Task: estimate the PBE+D3(BJ) result for Bi2Sb2Se3Te3 (C2/m, monoclinic).
Answer: volume 29.8 Å³/atom

Q: What does MS2 give for a (111) slab of L12 LiAu3 (4.6 Å thick) (remark: doubtful: it includes the strain energy of another functional's geometry)?
A: The γ_surf is 0.95 J m-2.

Task: estimate the PET-MAD-S 1.6 (machine-learned potential) result for a neutral Mg vacancy (V_{Mg}) in ordered Mg0.5Zn0.5Te (P3m1, trigonal) (36-atom supercell, referenced to the pure elements).
Answer: formation enthalpy 3.49 eV

Q: What does MACE-MPA-0 (machine-learned potential) give for Fe3Ni2 (C2/m)?
A: The minimum optical phonon frequency ω_min at the Γ point (imaginary modes negative) is 115.8 cm⁻¹.

Task: estimate the DFT-PBEsol result for Ta5NbAs2P4 (Cm, monoclinic).
Answer: average distance from Nb to its 6 nearest neighbors 2.525 angstrom and average distance from Ta to its 6 nearest neighbors 2.552 angstrom

Q: What does r2SCAN+rVV10 give for a 2D form of 3R-MoSSe (R3m, rhombohedral) (3-layer) (remark: doubtful)?
A: The valence band maximum below the vacuum level is 4.17 eV.

Task: estimate the DFT (r2SCAN) result for a (0001) slab of hexagonal gadolinium chloride (8.1 Å thick).
Answer: total magnetic moment per atom 1.75 μB/atom

Q: What does HSE06@PBE give for a (11-20) slab of ordered K0.5Na0.5F (R-3m, rhombohedral) (5.2 Å thick)?
A: The calculated band gap is 6.52 eV.

Q: What does DFT (LDA) give for Pb substituting for Al in TiNb4AlC2 (P-6m2) (1 in 4) (remark: doubtful: the cells may differ in a second way, such as a distortion that only some of them made, so their differences needn't come from the stated change)?
A: The DOS near E_F (about ±0.4 eV) is 0.703 states/eV per atom.

Q: What does DFT-PBE give for the (001) surface of CsI3 (Pnma) (10.5 Å film)?
A: The γ_surf is 0.06 J m-2.

Task: estimate the DFT-PBEsol result for a Li-for-Mg substitution (Li_{Mg}) (site 1 of 2) in ordered Mg0.8Zn0.2O (C2/m, monoclinic) (with 8.33% lithium).
Answer: unit-cell parameter a 9.885 angstrom, length of lattice vector b 2.979 angstrom, lattice parameter c 7.302 angstrom, average nearest-neighbor distance at the 6-coordinate dopant site 2.154 angstrom and per-atom volume change ΔV/V_0 -0.660 %

Task: estimate the DFT-PBE result for TaVN2 (P-6, hexagonal).
Answer: DOS near E_F (about ±0.4 eV) 0.244 states/eV per atom

Task: estimate the vdW-DF-cx result for a 2D form of bismuth telluride (Bi2Te3) (R-3m, rhombohedral) (3-layer).
Answer: hole effective mass (harmonic mean over directions) 0.392 m_0

Q: What does DFT (LDA) give for a (010) slab of Hf4ZnSn (C2/m, monoclinic) (7.3 Å thick)?
A: The electron work function is 3.53 eV.

Q: What does DFT-PBEsol give for a neutral Si vacancy (V_{Si}) (site 1 of 11) in ordered Ge0.3125Si0.6875 (Pm, monoclinic) (simulation box of 32 atoms)?
A: The average outward movement of the atoms coordinating the defect site is -0.236 angstrom and the maximum atomic displacement in the host lattice is 0.337 angstrom.

Q: What does DFT-PBE give for a (110) slab of bcc molybdenum (4.4 Å thick)?
A: The electron work function is 3.92 eV.
Experimentally, it has a work function of 4.95 eV ((110) face).

Q: What does rev-vdW-DF2 give for Ge2Sb4SeTe7 (Cm, monoclinic) (remark: doubtful: the gap is so narrow that the bands may be inverted)?
A: The hole effective mass (harmonic mean over directions) is 0.203 m_0.

Q: What does DFT-PBE give for a neutral Au-on-Cu antisite in L12 Cu3Au (Pm-3m) (32-atom cell, Cu-rich)?
A: The formation enthalpy is 0.31 eV.

Q: What does vdW-DF-cx give for the (001) surface of rock-salt ZnO (Fm-3m) (14.9 Å film)?
A: The γ_surf is 1.19 J m-2.

Task: estimate the DFT-PBE result for a (110) slab of SrAg2 (Imma, orthorhombic) (4.1 Å thick).
Answer: electron work function 2.98 eV

Q: What does DFT-PBE give for TiVO4 (Pmc21)?
A: The total magnetic moment per atom is 0.17 μB/atom.

Q: What does rSCAN give for a (001) slab of lithium fluoride (LiF) (Fm-3m, cubic) (16.0 Å thick)?
A: The conduction band minimum below the vacuum level is 0.44 eV.
In the lab, LiF (Fm-3m) shows an electron affinity of 1 eV (nanostructure, 15 nm nanocrystalline film on Si(001), not epitaxial, (e).

Q: What does SevenNet-l3i5 (machine-learned potential) give for Ni9Al2Ge (P-3m1)?
A: The volume is 11.3 Å³/atom.

Q: What does DFT-PBE give for a (010) slab of Sc2InN3 (Immm, orthorhombic) (9.1 Å thick)?
A: The valence band maximum below the vacuum level is 3.86 eV.